[PBEsol] Cd4Zn2S3Te3 (No. 156), neutral native Cd interstitial (Cd_i), supercell size: 36 atoms: theoretical E_LUMO − E_HOMO = 0.149 eV, theoretical widest DOS gap near the Fermi level EF = 0.278 eV
[r2SCAN-L] La2Ir4CuP3 (No. 115): electronic density of states near the Fermi level (within about 0.4 eV) = 0.429 states/eV per atom
[r2SCAN] tavorite LiNiSO4F, neutral O-site vacancy (VO) (site 2 of 4), 32-atom host supercell, chemical potentials taken from the elemental phases: defect formation energy = 2.98 eV
[mBEEF] MoWPt4 (No. 59) (remark: doubtful: it includes the strain energy of another functional's geometry): formation energy = -0.40 eV atom⁻¹
[r2SCAN] NpSb(001) (No. 225), 18.4 Å thick film: electronic density of states near the Fermi level (within about 0.2 eV) = 1.962 states/eV per atom, spin polarisation of the electronic states near the Fermi level = 97.66 %, maximum local spin moment = 3.804 μ_B
[r2SCAN] AuNi3Sn3(010) (No. 8), 8.0 Å thick film: mean distance to the closest neighbouring atom = 2.531 angstrom, vertical distance between the film's topmost and bottommost nuclei = 6.439 angstrom, shortest interatomic distance = 2.471 angstrom
[HISS] V3Al (Pm-3n): electronic density of states near the Fermi level (within about 0.4 eV) = 1.063 states/eV per atom
[r2SCAN] HgZnSeTe (R3m), neutral Hg vacancy (next to 3 Se and 1 Te), 32-atom cell: mean radial displacement of the defect's first coordination shell (positive outward) = -0.224 angstrom, displacement d_max of the most displaced host atom = 0.256 angstrom
[r2SCAN+rVV10] V2MoCr(110) (No. 225), 6.3 Å thick film: electronic density of states near the Fermi level (within about 0.2 eV) = 1.201 states/eV per atom
[PBEsol] Y2NO(11-20) (No. 166), 10.2 Å thick film: electronic density of states near the Fermi level (within about 0.2 eV) = 0.390 states/eV per atom
[r2SCAN+rVV10] Ca2Pt4AuSn3 (P-4m2), neutral Pt vacancy (site 1 of 3), 30-atom cell: electronic density of states near the Fermi level (within about 0.4 eV) = 0.432 states/eV per atom
[r2SCAN0] LiBa2Sr2Bi3O12 (Fmmm) (remark: doubtful: it includes the strain energy of another functional's geometry): LiBa4Bi3O12–LiSr4Bi3O12 mixing energy (Im-3m endmembers as reference) = 1.361 meV/atom
[PET-MAD-S 1.6 (machine-learned potential)] ScTlTe2 (No. 166), Br substituting for Te (BrTe), 1/14 substitution: substitutional energy = -0.78 eV
[HSE06] Nb2Cu (I4/mcm), (101) surface, 9.5 Å film: WF = 4.02 eV
[sX-LDA] BaSrBiAt(11-20) (No. 160), 10.0 Å thick film: theoretical Eg^dir = 0.835 eV
[PBEsol] Ti3In (Fm-3m), neutral Ti-on-In antisite, 32-atom cell, Ti-rich: defect formation energy = 0.35 eV
[optB88-vdW] Ba3Pd3Cu, (001) film, about 15 Å thick (on the ordered crystal's own axes), with Pt for the outermost Pd: theoretical E_gap = 0.00 eV
[r2SCAN] post-perovskite MgGeO3 (No. 63), Ni substituting for Ge (NiGe), 1/6 substitution: substitutional energy = 2.74 eV
[r2SCAN] Hg2ZnSe3 (P3m1), P substituting for Se (next to 4 Hg), 1 in 12: lattice parameter a = 4.199 angstrom, lattice parameter c = 10.49 angstrom, doped-site bond distance d_avg, averaged over the 4 nearest neighbours = 2.445 angstrom, relative change in volume per atom = -1.780 %
[r2SCAN] Pt4Zn3Ga (No. 12), Tl substituting for Ga (TlGa), 1/4 substitution: lattice parameter a = 5.716 angstrom, unit-cell parameter b = 5.707 angstrom, lattice parameter c = 7.684 angstrom, doped-site bond distance d_avg, averaged over the 12 nearest neighbours = 2.812 angstrom, relative change in volume per atom = 1.901 %
[PBEsol] CuMoO4-III (P-1) (remark: not the ground state): cell volume per atom = 11.0 Å3/atom [measured: volume = 11.13 Å³/atom (diffraction)]
[PBEsol+DMFT] WMo2Ge6(100) (No. 69), 7.0 Å thick film: theoretical E_gap = 0.00 eV
[HSE06] PtCuAl4 (C2/m), (100) surface, 13.4 Å film: theoretical E_gap = 0.00 eV
[HSE06] LiGaSi (F-43m) (remark: doubtful: it includes the strain energy of another functional's geometry): formation energy = -0.19 eV atom⁻¹
[DD-r2SCANH] CsLi2BaBr5 (No. 123), Se substituting for Br (SeBr) (6-fold site), 1/20 substitution (remark: doubtful): theoretical widest DOS gap near the Fermi level EF = 3.354 eV
[HSEsol] Ti2Al3(110) (No. 83), 17.7 Å thick film: electronic density of states near the Fermi level (within about 0.2 eV) = 0.527 states/eV per atom
[LDA] In7GaTe8 (No. 5), neutral native Ga interstitial (Ga_i), 32-atom host supercell, chemical potentials taken from the elemental phases (remark: doubtful: it includes the strain energy of another functional's geometry): defect formation energy = 1.24 eV
[HSE06] BaPd4SnP2 (No. 123), neutral Pd-site vacancy (VPd), 32-atom host supercell, chemical potentials taken from the elemental phases (remark: doubtful: it includes the strain energy of another functional's geometry): defect formation energy = 1.62 eV
[HSE06] V2Ru3Ir3 (No. 187), neutral antisite vanadium on the Ru sublattice, supercell size: 24 atoms: electronic density of states near the Fermi level (within about 0.4 eV) = 0.527 states/eV per atom
[r2SCAN+D3(BJ)] NaCl-type CeO: theoretical E_gap = 0.00 eV
[HSE06] Mg3ZnIn (C2/m): electronic density of states near the Fermi level (within about 0.4 eV) = 0.340 states/eV per atom
[PBEsol] LaTiO3 (C2/m), (001) surface, 5.8 Å film: IP = 2.90 eV